{"formula": "Au2TcI6", "sg": "R-3", "xc": "r2SCAN+rVV10", "mean atomic volume [Å³ per atom]": 32.8}
{"formula": "zircon-type yttrium chromate(V)", "xc": "r2SCAN+U+rVV10", "mean atomic volume [Å³ per atom]": 13.1, "observed": "volume = 13.17 Å³/atom (diffraction)"}
{"formula": "BeMnTa", "sg": "Imma", "xc": "r2SCAN meta-GGA", "mean atomic volume [Å³ per atom]": 12.7}
{"formula": "CuF₄K", "sg": "C2/m", "xc": "r2SCAN meta-GGA", "mean atomic volume [Å³ per atom]": 14.3}
{"formula": "Ba3BiBr3", "sg": "Pm-3m", "xc": "r2SCAN+rVV10", "mean atomic volume [Å³ per atom]": 44.6}
{"formula": "CuLiLu₂Se₄", "sg": "R3̄m", "xc": "r2SCAN meta-GGA", "mean atomic volume [Å³ per atom]": 22.3}
{"formula": "S₂Sb₂Se", "sg": "P2₁", "xc": "r2SCAN+rVV10", "mean atomic volume [Å³ per atom]": 28.4}
{"formula": "FeTi2N3", "sg": "P-3m1", "xc": "r2SCAN meta-GGA", "mean atomic volume [Å³ per atom]": 9.5}
{"formula": "Ba2Mn2SbAs3", "sg": "Imm2", "xc": "r2SCAN+rVV10", "mean atomic volume [Å³ per atom]": 26.4}
{"formula": "BrCl₅Pd₃", "sg": "Cm", "xc": "r2SCAN+rVV10", "mean atomic volume [Å³ per atom]": 23.5}
{"formula": "Al₃LuSe₆", "sg": "P3̄1c", "xc": "r2SCAN meta-GGA", "mean atomic volume [Å³ per atom]": 35.1}
{"formula": "TaVGa", "sg": "Cmcm", "xc": "r2SCAN meta-GGA", "mean atomic volume [Å³ per atom]": 15.1}
{"formula": "CaF₆LiNi", "sg": "C2/c", "xc": "r2SCAN meta-GGA", "mean atomic volume [Å³ per atom]": 11.9}
{"formula": "Be₃Cl₂O₈S₂", "sg": "I4̄2d", "xc": "HSE06 hybrid DFT", "mean atomic volume [Å³ per atom]": 19.9}
{"formula": "FeIr₅Lu₃", "sg": "Imma", "xc": "DFT-LDA", "mean atomic volume [Å³ per atom]": 16.2}
{"formula": "PtYZn₂", "sg": "Pmma", "xc": "r2SCAN meta-GGA", "mean atomic volume [Å³ per atom]": 17.7}
{"formula": "BrKO₄Si₂", "sg": "C2/m", "xc": "r2SCAN+rVV10", "mean atomic volume [Å³ per atom]": 20.8}
{"formula": "Nd3MnAlS7", "sg": "P63", "xc": "r2SCAN meta-GGA", "mean atomic volume [Å³ per atom]": 22.2}
{"formula": "AlH₆K₂Li", "sg": "Fm3̄m", "xc": "r2SCAN meta-GGA", "mean atomic volume [Å³ per atom]": 11.8}
{"formula": "Cl₂·2H₂O", "sg": "Cm", "xc": "r2SCAN+D4", "mean atomic volume [Å³ per atom]": 15.0}
{"formula": "antifluorite sodium selenide", "sg": "Fm3̄m", "xc": "r2SCAN+rVV10", "mean atomic volume [Å³ per atom]": 25.6, "observed": "volume = 26.31 Å³/atom (diffraction)"}
{"formula": "BaLi₂O₄Ti", "sg": "Ama2", "xc": "r2SCAN meta-GGA", "mean atomic volume [Å³ per atom]": 13.3}
{"formula": "AsCdK", "sg": "P4/nmm", "xc": "r2SCAN meta-GGA", "mean atomic volume [Å³ per atom]": 27.6}
{"formula": "AsOsZr", "sg": "P6̄2m", "xc": "r2SCAN meta-GGA", "mean atomic volume [Å³ per atom]": 16.5}